Formula & Space group & System & Theory & Remark & Highest-frequency Γ mode without LO–TO splitting [cm^-1] & expt. \\
\hline
Lu2O5Zr & C2/c & - & PBEsol & without LO-TO splitting & 697 & - \\
AlGa2Ni2 & P-3m1 & biaxially strained by +1% in the (0001) plane, cell otherwise fixed & PET-OMAD-S (machine-learned potential) & without LO-TO splitting & 339 & - \\
hexagonal Si2W & - & -0.8% uniaxial deformation along [11-20] & r²SCAN & without LO-TO splitting & 423 & Si2W (I4/mmm): highest zone-centre phonon = 450 cm⁻¹ (film, Raman scattering) \\
CsSrBiBr6 & P312 & +1.6% biaxial strain in the (11-20) plane, other dimensions held & PBEsol & without LO-TO splitting & 157 & - \\